DFT results

1. ditungsten boride in I4/mcm, titanium on the tungsten site, 1 of 16 replaced: GGA-PBEsol N(E) within ~0.4 eV of EF 0.521 states/eV per atom
2. SnGe7 in Amm2, Al substituting for Sn, 1 in 4: r²SCAN a-axis lattice constant 4.071 Å, b lattice parameter 8.165 Å, c-axis lattice parameter 11.56 Å, average distance from the dopant site to its 4 nearest neighbors 2.449 Å, volumetric strain based on volume per atom -1.343 %
3. sodium bismuth sulfide in Fdd2: HSE03 calculated minimum direct energy gap 1.668 eV; vs observed: NaBiS2 (alloy, Fm-3m): band gap 1.4 eV (nanostructure, optical absorption)
4. anatase titanium dioxide: PBE0 calculated band gap 4.31 eV; vs observed: band gap 3.2 eV (anatase)